Bi3SbSe2Te4 in Pm, +1% biaxial strain in the (010) plane / HSE06+D3 / volume 32.6 Å^3/atom
C₆H₄BCl₃N₂S in C2/m / HSE06+D3(BJ) / volume 14.1 Å^3/atom
C7H4BrNO in P21, at 1 GPa / r2SCAN+D3(BJ)-ATM / volume 10.8 Å^3/atom; vs measured: C7H4BrNO (P21) at ambient pressure: volume = 11.71 Å³/atom (100 K, diffraction)
cesium indium hydride Cs₂InH₅ in P4/mmm / SevenNet-l3i5 (machine-learned potential) / volume 22.8 Å^3/atom
A15 InNb₃, +2% equibiaxial strain in (001) / PET-OMAD-S (machine-learned potential) / volume 18.6 Å^3/atom; vs measured: unstrained InNb3 (Pm-3n): volume = 18.64 Å³/atom (diffraction)
Ce₂Cl₅O₂ in Cmmm / r2SCAN+D3(BJ)-ATM / volume 26.7 Å^3/atom
La₂O₂P₂PdZn in P4̄m2 / GGA-PBEsol / volume 17.2 Å^3/atom
intermetallic CoCu₆ in R3̄m / EAM (force field) / volume 11.7 Å^3/atom
NiTi in P31m / PET-OMat-S (machine-learned potential) / volume 13.6 Å^3/atom; vs measured: NiTi (P21/m): volume = 13.64 Å³/atom (diffraction)
CSe2 in P42/mnm, at 6 GPa / r2SCAN+rVV10 / volume 21.5 Å^3/atom
As₃Ga₃InSb in P3m1 / PET-OMat-S (machine-learned potential) / volume 26.8 Å^3/atom
rubidium silver holmium fluoride Rb₂AgHoF₆ in I4/m / SevenNet-l3i5 (machine-learned potential) / volume 19.3 Å^3/atom
lead zirconium tin oxide Pb₂ZrSnO₆ in Pm, +0.75% equibiaxial strain in (001) / SevenNet-l3i5 (machine-learned potential) / volume 14.9 Å^3/atom
SSeZn₂ in P4̄m2 / PBEsol+U+D4 / volume 20.5 Å^3/atom
MnCoAl in I4mm / HSE06 hybrid DFT (remark: doubtful) / volume 13.4 Å^3/atom
gallium scandium nitride Ga₂Sc₃N₅ in C2/m, +3% equibiaxial strain in (010) / PET-OMat-S (machine-learned potential) / volume 11.4 Å^3/atom